Calculated properties

Within HSE, Suzuki-type Li6MgBr8 (#225) is found to have a calculated smallest valence-to-conduction band separation at the same k-point of 6.01 eV and a calculated band gap with SOC of 5.82 eV. Within HSE, MgHgSe2 (#31) is found to have a calculated smallest valence-to-conduction band separation at the same k-point of 1.35 eV and a calculated band gap with SOC of 1.29 eV. TlBiTe2 (#166) was studied in HSE, where its calculated smallest valence-to-conduction band separation at the same k-point equals 0.67 eV. chalcopyrite BeGeAs2 was studied in HSEsol, where its calculated smallest valence-to-conduction band separation at the same k-point equals 1.59 eV, its mass per unit volume equals 4.98 g cm⁻³ and its energy relative to competing phases equals -65 meV per atom. CsDy2Ag3Te5 (#63) was studied in HSE (remark: 4f levels left out), where its calculated smallest valence-to-conduction band separation at the same k-point equals 1.76 eV. SiP4Se8 (F-43m) was studied in HSE, where its calculated smallest valence-to-conduction band separation at the same k-point equals 1.56 eV. In experiments on CuN3 (I41/a), the band gap is 4.17 eV. Within HSE, CuN3 (#141) is found to have a calculated smallest valence-to-conduction band separation at the same k-point of 2.04 eV. Within HSE, Bi4SiTe7 (#164) is found to have a calculated smallest valence-to-conduction band separation at the same k-point of 0.76 eV and a calculated band gap with SOC of 0.06 eV. Rb7O3F (#63) was studied in HSE, where its calculated smallest valence-to-conduction band separation at the same k-point equals 2.34 eV. Within HSE, CsLiMgS2 (#119) is found to have a calculated smallest valence-to-conduction band separation at the same k-point of 4.52 eV and a calculated band gap with SOC of 4.33 eV. CaCuSF (#129) was studied in HSE, where its calculated smallest valence-to-conduction band separation at the same k-point equals 2.98 eV. MgAl4O7 (C2/c) was studied in HSE, where its calculated smallest valence-to-conduction band separation at the same k-point equals 6.17 eV. Within HSE, CaSeO4 (#62) is found to have a calculated smallest valence-to-conduction band separation at the same k-point of 5.99 eV. Within HSEsol, Rb2Pb2O3 (#199) is found to have a calculated smallest valence-to-conduction band separation at the same k-point of 2.45 eV, a calculated band gap with SOC of 1.78 eV, a mass per unit volume of 6.48 g cm⁻³ and an energy relative to competing phases of -58 meV per atom. ZnTeO4 (F-43m) was studied in HSE, where its calculated smallest valence-to-conduction band separation at the same k-point equals 3.92 eV. K4Pb3O8 (#166) was studied in HSE, where its calculated smallest valence-to-conduction band separation at the same k-point equals 1.93 eV. KYTe2 (#166) was studied in HSE, where its calculated smallest valence-to-conduction band separation at the same k-point equals 3.02 eV. C6H14N4 (#15) was studied in HSE, where its calculated smallest valence-to-conduction band separation at the same k-point equals 4.29 eV. Ca2Mg2As2O (#139) was studied in HSE, where its calculated smallest valence-to-conduction band separation at the same k-point equals 1.77 eV. Na4Mg(SCN)6 (#163) was studied in HSE, where its calculated smallest valence-to-conduction band separation at the same k-point equals 5.46 eV. Within HSE, Li2Cd3O4 (R-3m) is found to have a calculated smallest valence-to-conduction band separation at the same k-point of 2.01 eV. Cu2CdGeTe3Se (#8) was studied in HSE, where its calculated smallest valence-to-conduction band separation at the same k-point equals 0.67 eV and its calculated band gap with SOC equals 0.48 eV. Within HSE, LaP3O9·3H2O (#174) is found to have a calculated smallest valence-to-conduction band separation at the same k-point of 7.78 eV. Within HSE, NaAgF2 (#166) is found to have a calculated smallest valence-to-conduction band separation at the same k-point of 3.74 eV. Measurements on GeSe (Pnma) find a smallest direct gap of 1.15 eV (single crystal, room-temperature absorption). Within HSE, rhombohedral GeSe is found to have a calculated smallest valence-to-conduction band separation at the same k-point of 0.69 eV. Ca3VN3 (#63) was studied in HSE, where its calculated smallest valence-to-conduction band separation at the same k-point equals 1.88 eV. Experimentally, CaS (Fm-3m) has a smallest direct gap of 5.34 eV. rock-salt CaS (Fm-3m) was studied in HSE, where its calculated smallest valence-to-conduction band separation at the same k-point equals 4.30 eV. Within HSE, K2CoO2 (#14) is found to have a calculated smallest valence-to-conduction band separation at the same k-point of 3.65 eV. Within r2SCAN+D4, C6H8N10 (#14) is found to have a calculated smallest valence-to-conduction band separation at the same k-point of 3.16 eV. Within HSE, HfTi3O8 (#13) is found to have a calculated smallest valence-to-conduction band separation at the same k-point of 4.60 eV, a mass per unit volume of 5.85 g cm⁻³ and an energy relative to competing phases of 40 meV per atom. Within HSE, Ba2TeF2 (#139) is found to have a calculated smallest valence-to-conduction band separation at the same k-point of 3.20 eV and a calculated band gap with SOC of 2.91 eV. In the lab, GeV4S8 (F-43m) shows a band gap of 0.3 eV (single crystal, dc resistivity). Within HSE, lacunar spinel GeV4S8 is found to have a calculated smallest valence-to-conduction band separation at the same k-point of 1.05 eV.